Simulation summary

Task: estimate the PBE+D4 result for Ga2 O5 Si1 [No. 62].
Answer: mean electron effective mass 0.35 m_e

Q: What does PBE+U give for O6 Se2 V1 [No. 14]?
A: The formation energy is -1.7 eV/atom.

Q: What does DFT-PBEsol give for HgCd3S2Se2 [P3m1] (+1% biaxial strain in the (0001) plane)?
A: The calculated smallest direct gap is 0.195 eV.

Task: estimate the BLYP result for face-centered cubic copper.
Answer: volume 12 Å³/atom
In the lab, Cu (Fm-3m) shows a volume of 11.81 Å³/atom (diffraction).

Task: estimate the DFT (r2SCAN) result for HfTiGeSi3 [C2].
Answer: density of states within about 0.2 eV of the Fermi level 0.325 states/eV per atom

Q: What does DFT-PBE give for Sc6GaC2Bi [P4/mmm] (+3% uniaxial strain along [001])?
A: The density of states within about 0.2 eV of the Fermi level is 0.526 states/eV per atom.

Task: estimate the DFT (LDA) result for Mg1 Pb1 S6 Zn4 [No. 160] (at the lattice parameters of MgCdZn4S6).
Answer: mean distance to the nearest neighbour 2.312 Å and mean distance from the Pb site to its 4 nearest neighbours 2.719 Å

Q: What does PBE+D3 give for rock-salt SrS [Fm-3m] (at 3 GPa)?
A: The hole mass (harmonic mean over directions) is 0.495 m_e.

Task: estimate the DFT-PBEsol result for zinc-blende GaAs [F-43m].
Answer: lattice constant a 5.661 Å, density 5.295 g/cm³ and mean distance to the nearest neighbour 2.451 Å
Measurements on GaAs (F-43m) find a = 5.654 Å (zincblende) and a density of 5.32 g/cm³ (semi-insulating).

Q: What does PBE+D3(BJ) give for Sb2 Se2 Te1 [No. 166] (+1% equibiaxial strain in (0001))?
A: The lowest optical phonon at the zone centre (negative if imaginary) is 57.84 cm⁻¹.

Q: What does DFT-PBE give for Mn2ZrTiO6 [R3] (-1.5% biaxial strain in the (0001) plane) (remark: doubtful: it includes the strain energy of another functional's geometry)?
A: The energy relative to the unstrained cell is 24.42 meV/atom.

Q: What does DFT-PBEsol give for Na2Cd3Te4 [P-43m] (remark: doubtful)?
A: The static dielectric constant is 11.

Task: estimate the DFT (LDA) result for Hg1 Se1 Te1 Zn1 [No. 160].
Answer: volume 28 Å³/atom

Q: What does SevenNet-0 (machine-learned potential) give for Pb2HfTiSe6 [Pmm2]?
A: The volume is 30 Å³/atom.

Task: estimate the rev-vdW-DF2 result for Co6 Ge6 Ta1 [No. 191] (remark: doubtful: it includes the strain energy of another functional's geometry).
Answer: formation energy -0.2 eV/atom

Task: estimate the PET-OMat-S (machine-learned potential) result for Cr1 N2 Ta1 [No. 174].
Answer: formation energy -0.7 eV/atom

Task: estimate the PET-OMat-S (machine-learned potential) result for Cs2Te (cesium telluride) [No. 225].
Answer: volume 61 Å³/atom

Q: What does DFT (LDA) give for Co2 Mn2 N1 [No. 65]?
A: The density of states within about 0.2 eV of the Fermi level is 0.792 states/eV per atom, the spin polarisation near the Fermi level is 33.25 % and the largest spin moment on one atom is 1.956 μB.

Task: estimate the LAK result for C5 Pb2 Si3 [No. 5].
Answer: hole mass (harmonic mean over directions) 0.574 m_e

Task: estimate the DFT-PBEsol result for C1 Hf1 O1 Sr1 [No. 156].
Answer: mean electron effective mass 0.43 m_e

Q: What does PET-MAD-S 1.6 (machine-learned potential) give for CaF2-type nickel disilicide (under 4 GPa pressure) (remark: without LO-TO splitting)?
A: The highest zone-center phonon frequency is 345 cm-1.

Task: estimate the MACE-MPA-0 (machine-learned potential) result for Bi1 O6 Sn2 Ta1 [No. 148].
Answer: bulk modulus 73 GPa

Q: What does DFT-PBE give for Pb2ZrTiO6 (PZT 50/50) [No. 99] (+0.75% uniaxial strain parallel to [110])?
A: The calculated band gap is 2.5 eV.

Q: What does DFT-PBEsol give for Pb2MgSe2Te [P-3m1] (+1.6% uniaxial strain along [0001])?
A: The lowest optical phonon at the zone centre (negative if imaginary) is 50.57 cm⁻¹.